## Ag2AlAsS4 (P1), +1.6% biaxial strain in the (001) plane
DFT-HSE06 results
theoretical min. direct gap: 2.137 eV

## chalcopyrite GaAlAs2 (I-42d)
DFT-HSE06 results
theoretical min. direct gap: 2.107 eV

## GaBNP (#156)
MN12-SX results
theoretical min. direct gap: 1.260 eV

## ordered K2Si0.5Ge0.5P2 (#23), -2% uniaxial strain along [001]
r2SCAN+D3(BJ) results
theoretical min. direct gap: 1.730 eV

## MoZn3O6 (#146), +2% biaxial strain in the (0001) plane, other dimensions held
RS-DDH results
theoretical min. direct gap: 3.673 eV

## ordered CuIn0.5Ga0.5Te2 (#82)
r2SCAN+D3(BJ) results
theoretical min. direct gap: 0.597 eV
measured: CuIn0.5Ga0.5Te2 (alloy, I-42d): band gap = 1.27 eV (film, optical absorption)

## Sn3HfO8 (#10)
DFT-HSE06 results
theoretical min. direct gap: 3.439 eV

## Zn4CdMgSe2Te4 (#21), +1.2% shear strain between [100] and [010]
DFT-HSE06 results
theoretical min. direct gap: 2.063 eV

## ordered Al0.5In0.5GaS2Se (#1), +1.6% uniaxial strain along [010]
DD-RSH-CAM results
theoretical min. direct gap: 2.237 eV

## MgTe (#216)
DFT-HSE06 results
theoretical min. direct gap: 3.262 eV
measured: band gap = 3.5 eV (quoted in the Experimental column of Table 1)

## Zn6S5Te (Cm), +2% uniaxial strain along [010]
DFT-HSE06 results
theoretical min. direct gap: 1.941 eV
strain energy per atom: 2.282 meV atom⁻¹
σ (uniaxial, tension positive): 1.698 GPa

## CsPbBr3 (R-3c), -3% biaxial strain in the (0001) plane
DFT-HSE06 results
theoretical min. direct gap: 2.427 eV
strain energy per atom: 6.588 meV atom⁻¹
mean in-plane stress (negative in compression): -0.828 GPa

## Mg2Si (#225), +1% biaxial strain in the (110) plane
r2SCAN0 results
theoretical min. direct gap: 3.373 eV
measured: unstrained Mg2Si (Fm-3m): smallest direct gap = 2.17 eV (roughly, at 77 K, by reflectivity)

## ordered HgBe2S1.5Se1.5 (#156)
HISS+SOC results
theoretical min. direct gap: 2.516 eV

## IF3 (#36), at 2 GPa
r2SCAN+D3(BJ) results
theoretical min. direct gap: 1.827 eV

## In3P2As (#44)
DFT-r2SCAN results
theoretical min. direct gap: 0.683 eV

## NbSrNO2 (#99), +4.5% shear strain between [100] and [001]
QSGW results
theoretical min. direct gap: 4.190 eV
measured: unstrained NbSrNO2 (alloy, I4/mcm): band gap = 1.9 eV (optical absorption edge)

## CsS (P-6m2)
DFT-HSE06 results
theoretical min. direct gap: 3.046 eV

## Sr2CdSb2 (Cmc21), -0.5% uniaxial strain along [001]
revM11 results
theoretical min. direct gap: 5.145 eV

## ordered PbS0.5Se0.5 (#12)
DFT-HSE06 results
theoretical min. direct gap: 0.868 eV
measured: PbS0.5Se0.5 (alloy, Fm-3m): band gap = 0.33 eV (300 K)

## Ga2GeTe (#122), +1% biaxial strain in the (001) plane
DFT-HSE06 results
theoretical min. direct gap: 0.909 eV
strain energy per atom: 1.484 meV atom⁻¹
mean in-plane stress (negative in compression): 0.873 GPa

## Ba2CN2Cl2 (#12)
WC results
theoretical min. direct gap: 4.179 eV

## ordered Si0.5Sn0.5O2 (#65)
DFT-HSE06 results
theoretical min. direct gap: 4.148 eV

## ZrBaSi2O7 (#5), on the lattice of SrZrSi2O7
DFT-HSE06 results
theoretical min. direct gap: 6.577 eV